| Formula | Symmetry | Case | Method | Result | observed |
|---|---|---|---|---|---|
| La2FeAlO6 | P4/mmm | - | RPBE | DOS within ~0.2 eV of EF 0.262 states/eV per atom; spin polarisation in the vicinity of the Fermi level -58.65 %; highest spin magnetic moment among all atomic sites 2.230 μ_B | - |
| ZrTiSiGe | Pm | - | GGA-PBE | DOS within ~0.2 eV of EF 0.274 states/eV per atom | - |
| hexagonal close-packed Ni | - | - | DFT-LDA | DOS within ~0.2 eV of EF 1.903 states/eV per atom; spin polarisation in the vicinity of the Fermi level -82.29 %; highest spin magnetic moment among all atomic sites 0.621 μ_B | Ni (Fm-3m): ordered moment = 0.6 μB (for Ni, reduced to saturation at 0 K) |
| BeFeNi2 | P4/mmm | +2.25% isotropic strain within the (001) plane | GGA-PBE | DOS within ~0.2 eV of EF 0.572 states/eV per atom; spin polarisation in the vicinity of the Fermi level -25.97 %; highest spin magnetic moment among all atomic sites 2.682 μ_B; energy relative to the unstrained structure 6.570 meV/atom; average in-plane stress (tensile positive) 4.341 GPa | - |
| HfSeTe | P-6m2 | - | DFT-LDA | DOS within ~0.2 eV of EF 0.362 states/eV per atom | - |
| TiNiAl4 | Amm2 | - | r2SCAN+rVV10 | DOS within ~0.2 eV of EF 0.496 states/eV per atom | - |
| CsCl-type SnSb | Pm-3m | - | SCAN | DOS within ~0.2 eV of EF 0.562 states/eV per atom; energy relative to the P6/mmm phase 110.4 meV/atom | - |
| Ni2Al5 | I4/mmm | +2.4% [110] uniaxial strain, lateral dimensions fixed | GGA-PBEsol | DOS within ~0.2 eV of EF 0.323 states/eV per atom; σ (uniaxial, tension positive) 4.551 GPa | - |